Computed values

compound & space group & case & theory & remark & mean atomic volume [Å³ per atom] & observed \\
\hline
BaLaNiSbO6 & Cm, no. 8 & - & PET-OMat-S (machine-learned potential) & - & 14 & - \\
zinc diphosphate (Zn2P2O7) & P21/c, no. 14 & - & PBEsol & - & 11 & Zn2P2O7 (C2/c): volume 10.96 Å³/atom (diffraction) \\
MgTaPt2 & Fm-3m & - & r2SCAN & - & 16 & - \\
Mo8Ir & I4/mmm & - & PBEsol & - & 15 & - \\
cubic BaZrO3 & Pm-3m & -2% biaxial strain in the (110) plane & vdW-DF-C09 & - & 14 & unstrained BaZrO3 (Pm-3m): volume 14.73 Å³/atom (diffraction) \\
WPd7 & I4/mmm, no. 139 & at 6 GPa & PBEsol & - & 14 & - \\
silver thioarsenate (Ag3AsS4) & Pmn21, no. 31 & - & HSE06 & - & 23 & volume 22.33 Å³/atom (diffraction) \\
RaIrNiSe6 & P-6m2, no. 187 & - & PET-MAD-S 1.6 (machine-learned potential) & doubtful: it relaxed to a cell whose proportions differ from the given one's by over 8% & 26 & - \\